Q: What does PET-OMAD-S (machine-learned potential) give for cubic ordered Ga0.75In0.25Sb (P-43m)?
A: The frequency of the lowest Γ-point optical mode (negative values denote imaginary frequencies) is 43.47 cm⁻¹.

Q: What does LDA give for trigonal PbZnNCl (P3m1) (biaxially strained by -1.5% in the (0001) plane)?
A: The effective mass of electrons is 0.31 m₀.

Task: estimate the vdW-DF-cx result for cubic ordered Cd0.5Zn0.5In2O4 (F-43m) (remark: doubtful: it includes the strain energy of another functional's geometry).
Answer: E_form -1.62 eV/atom

Q: What does PET-OMat-S (machine-learned potential) give for Ga3As2Sb (I-4m2)?
A: The V/N is 25.8 Å³ per atom.

Task: estimate the rVV10 result for hexagonal MoReTe4 (P-6m2) (at 3 GPa) (remark: doubtful: the k-mesh, or the interpolation on it, may be too coarse).
Answer: DOS at the Fermi level 0.642 states/eV per atom

Task: estimate the GGA-PBEsol result for rhombohedral BaSrNI (R3m).
Answer: static k value 20.0

Task: estimate the GGA-PBE result for cubic CuCr2Se4 (Fd-3m).
Answer: V/N 20.1 Å³ per atom
In experiments on CuCr2Se4 (Fd-3m), the volume is 19.72 Å³/atom (293 K, diffraction).

Task: estimate the HSE06@PBE result for rhombohedral KBe2BO3F2 (R32) (at 15 GPa).
Answer: computed band-gap energy 10.44 eV
In experiments on KBe2BO3F2 (R32) at ambient pressure, the optical gap is 8.43 eV (UV absorption edge).

Q: What does r²SCAN give for trigonal Mg4As2O9 (P-3c1) (biaxially strained by -3.6% in the (0001) plane) (remark: doubtful: it includes the strain energy of another functional's geometry)?
A: The strain energy is 10.10 meV atom⁻¹.

Q: What does r²SCAN give for diamond cubic silicon (Fd-3m)?
A: The V/N is 20.1 Å³ per atom.
Experimentally, it has a volume of 20.02 Å³/atom (298 K, diffraction).

Q: What does MACE-MPA-0 (machine-learned potential) give for trigonal WMo2N3 (P-3m1) (-1% uniaxial deformation along [1-100])?
A: The V/N is 9.9 Å³ per atom.

Q: What does LDA give for orthorhombic ordered HfGa0.5Al0.5 (Cmmm) (biaxially strained by -1% in the (010) plane) (remark: doubtful)?
A: The Fermi velocity averaged over the Fermi surface is 4.542 10⁵ m/s.

Task: estimate the GGA-PBEsol result for cubic aluminum phosphide (biaxially strained by +2% in the (001) plane).
Answer: frequency of the lowest Γ-point optical mode (negative values denote imaginary frequencies) 422.0 cm⁻¹, orientationally averaged electronic relative permittivity εr,∞ 8.364, directionally averaged long-wavelength refractive index 2.892 and refractive index difference ne − no -0.036
In experiments on unstrained AlP (cubic, F-43m), the electronic permittivity is 7.6. In experiments on unstrained AlP (zincblende, F-43m), the refractive index is 3 (at 500 nm).

Q: What does PET-OMat-S (machine-learned potential) give for 2-manganese tetraphosphide?
A: The E_form is -0.41 eV/atom.

Q: What does GGA-PBE give for tetragonal zirconium dioxide (remark: without LO-TO splitting)?
A: The highest Γ-point phonon frequency is 620 cm⁻¹.
Experimentally, it has a highest zone-centre phonon of 648 cm⁻¹ (tetragonal, powder, Raman spectroscopy).

Q: What does GGA-PBE give for orthorhombic magnesium silicon phosphide (Pna21)?
A: The E_form is -0.44 eV/atom.

Task: estimate the HSE06 result for an atomically thin sheet of ZnGe2O3.
Answer: ionization potential 5.42 eV

Q: What does PET-OMAD-S (machine-learned potential) give for monoclinic Sn2HfGeP4 (Cm)?
A: The V/N is 25.5 Å³ per atom.

Q: What does GGA-PBEsol give for trigonal ordered Mg0.25Zn0.75O (P3m1) (biaxially strained by -1.2% in the (0001) plane)?
A: The perpendicular strain ε⊥ along the (0001) normal is 1.247 %.

Q: What does PBE+D3(BJ) give for monoclinic nickel phosphorus trisulfide (C2/m) (-1% uniaxial deformation along [100])?
A: The largest single-site spin moment (m_max) is 1.074 Bohr magnetons, the strain energy is 0.840 meV atom⁻¹ and the stress along the uniaxial loading direction (positive for tension) is -1.424 GPa.
In the lab, unstrained NiPS3 (monoclinic layered honeycomb, C2/m) shows an ordered moment of 1.05 μB (for Ni, quoted from earlier experiment).

Task: estimate the GGA-PBEsol result for orthorhombic Li4TeSeO8 (Amm2) (+3% (001) biaxial strain, out-of-plane dimension fixed) (remark: doubtful).
Answer: mh* (harmonic average over directions) 2.961 m₀

Task: estimate the PBE+D3 result for orthorhombic Rb2PbO3 (Cmcm) (+1.6% uniaxial deformation along [100]).
Answer: strain energy 0.933 meV atom⁻¹ and stress along the uniaxial loading direction (positive for tension) 0.835 GPa

Task: estimate the r²SCAN+D3(BJ) result for InB2N2As (P3m1).
Answer: V/N 10.7 Å³ per atom

Q: What does PET-OMAD-S (machine-learned potential) give for orthorhombic LiMgAs (Pnma)?
A: The B0 is 46 GPa.

Task: estimate the optB88-vdW result for fcc rhodium metal.
Answer: B0 251 GPa
As measured, it has a bulk modulus of 270.4 GPa (measurement temperature between 1 and 300 K).

Task: estimate the GGA-PBEsol result for trigonal WTi3CN3 (P3m1) (+1.5% uniaxial deformation along [11-20]).
Answer: electronic DOS in a window of about ±0.2 eV centered on the Fermi energy 0.685 states/eV per atom

Task: estimate the GGA-PBE result for GeSiO4 (Cmmm).
Answer: E_form -2.04 eV/atom

Task: estimate the GGA-PBE result for an atomically thin sheet of vanadium disulfide.
Answer: EA 5.96 eV

Task: estimate the r²SCAN result for MoP (P-6m2).
Answer: E_form -0.70 eV/atom

Q: What does PBE+D3(BJ) give for beta-gallium(II) sulfide (P63/mmc) (biaxially strained by +4.5% in the (0001) plane)?
A: The perpendicular strain ε⊥ along the (0001) normal is -2.515 %.

Q: What does vdW-DF-C09 give for orthorhombic FeNiB2 (Amm2) (+1% uniaxial deformation along [010])?
A: The net magnetic moment μ is 0.23 Bohr magnetons per atom.

Task: estimate the GGA-PBEsol result for monoclinic ScCu3In2O6 (C2/m).
Answer: lattice parameter along the a axis 11.63 Å, lattice constant b 3.274 Å, unit-cell parameter c 9.497 Å, density 5.816 g cm⁻³, mean nearest-neighbour (NN) spacing 1.906 Å and β angle of the conventional unit cell 117.6 degrees